DFT results

| compound | symmetry | case | experiment | method | remark | result |
|---|---|---|---|---|---|---|
| MnFe$_2$Al | I4/mmm | +1.5% biaxial strain in the (100) plane | - | PBEsol | - | c lattice constant 5.670 Å; theoretical density 7.180 g/cm³; average nearest-neighbor distance ⟨d$_{NN}$⟩ 2.421 Å; shortest Al–neighbor distance in the first coordination shell 2.425 Å; first-shell Al bond distance (max.) 2.457 Å; lattice strain perpendicular to the (100) planes -0.770 % |
| LuAP (LuAlO$_3$) | R32 | - | - | PBE | doubtful | c lattice constant 13.91 Å |
| PbGe$_2$C | R3m | +0.8% biaxial strain in the (11-20) plane | - | PBEsol | - | c lattice constant 19.27 Å; theoretical density 7.247 g/cm³; average nearest-neighbor distance ⟨d$_{NN}$⟩ 2.184 Å; shortest C–neighbor distance in the first coordination shell 1.975 Å; first-shell C bond distance (max.) 1.975 Å; lattice strain perpendicular to the (11$\bar{2}$0) planes -0.426 % |
| Cd$_2$InGaO$_5$ | P6$_3$/mmc | +0.8% biaxial strain in the (10-10) plane | - | PBE | - | c lattice constant 24.45 Å; theoretical density 6.344 g/cm³; average nearest-neighbor distance ⟨d$_{NN}$⟩ 2.110 Å; shortest O–neighbor distance in the first coordination shell 1.969 Å; first-shell O bond distance (max.) 2.275 Å; lattice strain perpendicular to the (10$\bar{1}$0) planes -0.994 % |
| Cd$_2$SnSiO$_6$ | R3 | -3.6% biaxial strain in the (10-10) plane | - | PBEsol | - | c lattice constant 14.27 Å; theoretical density 6.933 g/cm³; average nearest-neighbor distance ⟨d$_{NN}$⟩ 1.897 Å; shortest O–neighbor distance in the first coordination shell 1.764 Å; first-shell O bond distance (max.) 2.180 Å; lattice strain perpendicular to the (10$\bar{1}$0) planes 3.199 % |
| Eu$_2$OTe | R$\bar{3}$m | +2.4% uniaxial strain along [11-20] | - | PBE | - | c lattice constant 20.73 Å; theoretical density 7.653 g/cm³; average nearest-neighbor distance ⟨d$_{NN}$⟩ 2.730 Å; shortest O–neighbor distance in the first coordination shell 2.590 Å; first-shell O bond distance (max.) 2.718 Å; average transverse strain -0.772 % |
| SnSi$_6$C$_7$ | R3m | +3% uniaxial strain along [1-100] | - | PBEsol | - | c lattice constant 54.15 Å; theoretical density 3.887 g/cm³; average nearest-neighbor distance ⟨d$_{NN}$⟩ 1.900 Å; shortest C–neighbor distance in the first coordination shell 1.846 Å; first-shell C bond distance (max.) 2.054 Å; average transverse strain -0.451 % |
| ditantalum silicide (Ta$_2$Si) | I4/mcm | +3% biaxial strain in the (100) plane | unstrained Ta2Si (CuAl2 type, I4/mcm): a = 6.157, c = 5.04 Å; unstrained Ta2Si (tetragonal, I4/mcm): density = 13.54 g/cm³ (X-ray density) | PBEsol | - | c lattice constant 5.189 Å; theoretical density 13.20 g/cm³; average nearest-neighbor distance ⟨d$_{NN}$⟩ 2.621 Å; shortest Si–neighbor distance in the first coordination shell 2.594 Å; first-shell Si bond distance (max.) 2.652 Å; lattice strain perpendicular to the (100) planes -2.645 % |
| GeSi$_3$C$_3$Sn | P3m1 | -0.75% biaxial strain in the (10-10) plane | - | PBEsol | - | c lattice constant 11.42 Å; theoretical density 4.682 g/cm³; average nearest-neighbor distance ⟨d$_{NN}$⟩ 1.980 Å; shortest Ge–neighbor distance in the first coordination shell 2.274 Å; first-shell Ge bond distance (max.) 2.365 Å; lattice strain perpendicular to the (10$\bar{1}$0) planes 0.499 % |
| BAlN$_2$ | P$\bar{6}$m2 | - | - | PBEsol | doubtful | c lattice constant 4.516 Å |
| Nb$_3$ZrO$_8$ | I$\bar{4}$2m | +1.5% biaxial strain in the (110) plane | - | PBEsol | - | c lattice constant 10.27 Å |
| CuZnSSe | P3m1 | -1% biaxial strain in the (10-10) plane | - | PBE | - | c lattice constant 6.470 Å; theoretical density 4.888 g/cm³; average nearest-neighbor distance ⟨d$_{NN}$⟩ 2.324 Å; shortest S–neighbor distance in the first coordination shell 2.289 Å; first-shell S bond distance (max.) 2.341 Å; lattice strain perpendicular to the (10$\bar{1}$0) planes 1.105 % |
| strontium subnitride (Sr$_2$N) | R$\bar{3}$m | -0.5% uniaxial strain along [0001] | unstrained Sr2N (anti-CdCl2 type, R-3m): a = 3.857, c = 20.696 Å (neutron powder diffraction) | PBEsol | - | c lattice constant 20.56 Å |
| LuOs$_2$Si$_2$ | I4/mmm | -1.5% biaxial strain in the (100) plane | unstrained LuOs2Si2 (I4/mmm): a = 4.12, c = 9.573 Å | r2SCAN | - | c lattice constant 9.327 Å; theoretical density 12.64 g/cm³; average nearest-neighbor distance ⟨d$_{NN}$⟩ 2.500 Å; shortest Si–neighbor distance in the first coordination shell 2.355 Å; first-shell Si bond distance (max.) 2.383 Å; lattice strain perpendicular to the (100) planes 1.387 % |
| barium iron niobate (Ba$_2$FeNbO$_6$) | P4/mmm | +1% uniaxial strain along [100] | - | PBEsol | not the ground state | c lattice constant 8.169 Å; theoretical density 6.593 g/cm³; average nearest-neighbor distance ⟨d$_{NN}$⟩ 2.133 Å; shortest Nb–neighbor distance in the first coordination shell 1.958 Å; first-shell Nb bond distance (max.) 2.013 Å; average transverse strain -0.303 % |
| Fe$_4$Co$_3$Ni | I4/mmm | -2.4% biaxial strain in the (100) plane | - | PBE | - | c lattice constant 11.06 Å; theoretical density 8.515 g/cm³; average nearest-neighbor distance ⟨d$_{NN}$⟩ 2.403 Å; shortest Co–neighbor distance in the first coordination shell 2.396 Å; first-shell Co bond distance (max.) 2.480 Å; lattice strain perpendicular to the (100) planes 1.787 % |
| Pb$_2$SSe | R$\bar{3}$m | +2% biaxial strain in the (11-20) plane | - | PBE | - | c lattice constant 21.60 Å; theoretical density 7.454 g/cm³; average nearest-neighbor distance ⟨d$_{NN}$⟩ 3.044 Å; shortest Pb–neighbor distance in the first coordination shell 3.022 Å; first-shell Pb bond distance (max.) 3.148 Å; lattice strain perpendicular to the (11$\bar{2}$0) planes -1.434 % |
| Zn$_5$S$_2$Se$_2$Te | R3m | +1.6% biaxial strain in the (10-10) plane | - | PBE | - | c lattice constant 50.38 Å; theoretical density 4.721 g/cm³; average nearest-neighbor distance ⟨d$_{NN}$⟩ 2.439 Å; shortest S–neighbor distance in the first coordination shell 2.363 Å; first-shell S bond distance (max.) 2.457 Å; lattice strain perpendicular to the (10$\bar{1}$0) planes -1.177 % |
| Sc2TiBiO6 | R3 | +0.8% biaxial strain in the (11-20) plane | - | PBEsol | - | c lattice constant 14.44 Å; theoretical density 5.926 g/cm³; average nearest-neighbor distance ⟨d$_{NN}$⟩ 2.038 Å; shortest Bi–neighbor distance in the first coordination shell 2.284 Å; first-shell Bi bond distance (max.) 2.303 Å; lattice strain perpendicular to the (11$\bar{2}$0) planes -0.776 % |
| ferroelectric lithium tantalate | R3c | +1% uniaxial strain along [11-20] | unstrained LiTaO3 (R3c): c = 13.784 Å (298 K), density = 7.458 g/cm³ (single crystal, near-stoichiometric composition) | PBEsol | - | c lattice constant 13.74 Å; theoretical density 7.397 g/cm³; average nearest-neighbor distance ⟨d$_{NN}$⟩ 1.947 Å; shortest O–neighbor distance in the first coordination shell 1.921 Å; first-shell O bond distance (max.) 2.303 Å; average transverse strain -0.192 % |
| Ga$_6$PAs$_5$ | P3m1 | -2.4% biaxial strain in the (10-10) plane | - | r2SCAN | - | c lattice constant 19.16 Å; theoretical density 5.293 g/cm³; average nearest-neighbor distance ⟨d$_{NN}$⟩ 2.396 Å; shortest As–neighbor distance in the first coordination shell 2.410 Å; first-shell As bond distance (max.) 2.433 Å; lattice strain perpendicular to the (10$\bar{1}$0) planes 1.347 % |
| Hf$_3$ZrO$_8$ | P$\bar{4}$m2 | +1.5% uniaxial strain along [100] | - | PBE | - | c lattice constant 10.47 Å; theoretical density 9.194 g/cm³; average nearest-neighbor distance ⟨d$_{NN}$⟩ 2.067 Å; shortest Zr–neighbor distance in the first coordination shell 2.066 Å; first-shell Zr bond distance (max.) 2.090 Å; average transverse strain -0.495 % |
| Sr$_2$ZrSnO$_6$ | I4/m | -1% biaxial strain in the (110) plane | - | PBEsol | - | c lattice constant 8.161 Å; theoretical density 6.027 g/cm³; average nearest-neighbor distance ⟨d$_{NN}$⟩ 2.152 Å; shortest Sr–neighbor distance in the first coordination shell 2.581 Å; first-shell Sr bond distance (max.) 2.850 Å; lattice strain perpendicular to the (110) planes 0.609 % |
| Pb$_2$SnTiO$_6$ | I4/m | -1% biaxial strain in the (100) plane | - | PBE | - | c lattice constant 8.083 Å; theoretical density 8.598 g/cm³; average nearest-neighbor distance ⟨d$_{NN}$⟩ 2.117 Å; shortest Sn–neighbor distance in the first coordination shell 2.073 Å; first-shell Sn bond distance (max.) 2.086 Å; lattice strain perpendicular to the (100) planes 0.892 % |
| HfTi$_4$N$_5$ | I4/m | -2.4% uniaxial strain along [100] | - | PBE | - | c lattice constant 4.344 Å; theoretical density 7.350 g/cm³; average nearest-neighbor distance ⟨d$_{NN}$⟩ 2.092 Å; shortest N–neighbor distance in the first coordination shell 2.059 Å; first-shell N bond distance (max.) 2.193 Å; average transverse strain 0.504 % |
| HfCoGa | P$\bar{6}$2m | -3% biaxial strain in the (10-10) plane | - | PBEsol | - | c lattice constant 3.163 Å; theoretical density 11.99 g/cm³; average nearest-neighbor distance ⟨d$_{NN}$⟩ 2.475 Å; shortest Hf–neighbor distance in the first coordination shell 2.559 Å; first-shell Hf bond distance (max.) 2.919 Å; lattice strain perpendicular to the (10$\bar{1}$0) planes 2.786 % |
| Mn2NiZn | P4/mmm | -1% uniaxial strain along [100] | - | PBE | - | c lattice constant 6.154 Å; theoretical density 7.386 g/cm³; average nearest-neighbor distance ⟨d$_{NN}$⟩ 2.552 Å; shortest Zn–neighbor distance in the first coordination shell 2.630 Å; first-shell Zn bond distance (max.) 3.077 Å; average transverse strain 0.474 % |
| Sr$_2$FeTaO$_6$ | P4/mmm | +0.8% uniaxial strain along [100] | - | r2SCAN | - | c lattice constant 8.081 Å; theoretical density 6.609 g/cm³; average nearest-neighbor distance ⟨d$_{NN}$⟩ 2.109 Å; shortest O–neighbor distance in the first coordination shell 1.954 Å; first-shell O bond distance (max.) 2.086 Å; average transverse strain -0.193 % |
| In$_3$Ga$_2$As$_5$ | I$\bar{4}$m2 | -1.5% biaxial strain in the (100) plane | - | PBE | - | c lattice constant 29.68 Å; theoretical density 5.344 g/cm³; average nearest-neighbor distance ⟨d$_{NN}$⟩ 2.570 Å; shortest Ga–neighbor distance in the first coordination shell 2.501 Å; first-shell Ga bond distance (max.) 2.530 Å; lattice strain perpendicular to the (100) planes 0.991 % |
| B$_2$NAs | P$\bar{6}$m2 | - | - | rev-vdW-DF2 | doubtful | c lattice constant 6.643 Å |
| Zr$_5$Al$_2$C$_3$ | R$\bar{3}$m | -3% uniaxial strain along [11-20] | - | r2SCAN | - | c lattice constant 52.14 Å; theoretical density 5.576 g/cm³; average nearest-neighbor distance ⟨d$_{NN}$⟩ 2.421 Å; shortest Zr–neighbor distance in the first coordination shell 2.233 Å; first-shell Zr bond distance (max.) 2.399 Å; average transverse strain 0.604 % |
| AlBiO3 | R-3 | +2.4% biaxial strain in the (0001) plane | unstrained AlBiO3 (perovskite, R3c): density = 8.201 g/cm³ (from unit-cell volume) | PBE+D3(BJ) | doubtful | c lattice constant 18.15 Å; theoretical density 6.772 g/cm³ |